DFT results

Calculations on Mg$_{3}$GeSe$_{4}$ (I$\bar{4}$2m) with r2SCAN+D3(BJ) yield an atomic volume of 27.2 Å³ per atom.

With r2SCAN meta-GGA, we obtain for Ba2Zn3Ga (Pmm2) (remark: doubtful: it relaxed to a cell whose proportions differ from the given one's by over 8%; without LO-TO splitting) a maximum zone-center phonon frequency (no LO-TO splitting) of 179 1/cm.

Calculations on TaTiC (Pmmn) with GGA-PBEsol yield a bulk elastic modulus of 209 GPa.

With OFR2, we obtain for CuInSiSe4 (I-4) an effective mass of electrons of 0.18 m0.

Calculations on YPdAuAg (F222) with r2SCAN meta-GGA (remark: doubtful: it relaxed to a cell whose proportions differ from the given one's by over 8%) yield a DOS within ~0.4 eV of E$_{F}$ of 0.424 states/eV per atom.

Calculations on Mg$_{2}$ScSn (P4/mmm) with HSE06 hybrid DFT yield a formation energy of -0.41 eV atom⁻¹.

Calculations on BaCu$_{2}$Se$_{2}$ (I4/mmm) with HSE06 hybrid DFT yield a unit-cell edge length a of 4.060 Å, a unit-cell edge length c of 13.21 Å, a density of 6.442 g/cm3 and a mean NN distance of 2.697 Å. In the lab, BaCu2Se2 (I4/mmm) shows a = 4.04 Å.

With r2SCAN meta-GGA, we obtain for Ru$_{2}$Ir$_{2}$Co (Immm) an atomic volume of 13.3 Å³ per atom.

Calculations on FeAuF6 (R-3) with GGA-PBEsol yield a net magnetic moment μ of 0.38 Bohr magnetons per atom.

With MACE-MPA-0 (machine-learned potential), we obtain for MgTa$_{2}$Se$_{6}$ (Imm2) a formation energy of -0.59 eV atom⁻¹.

With optB88-vdW, we obtain for 2H-tungsten diselenide (+3.6% shear strain between [11-20] and [1-100]) (remark: without LO-TO splitting) a maximum zone-center phonon frequency (no LO-TO splitting) of 296 1/cm. Measurements on unstrained WSe2 (P63/mmc) find a highest zone-centre phonon of 310 cm⁻¹ (resonant Raman scattering).

With HSE06 hybrid DFT, we obtain for Al2B3N5 (I-4m2) (at 10 GPa) a calculated band gap of 3.72 eV.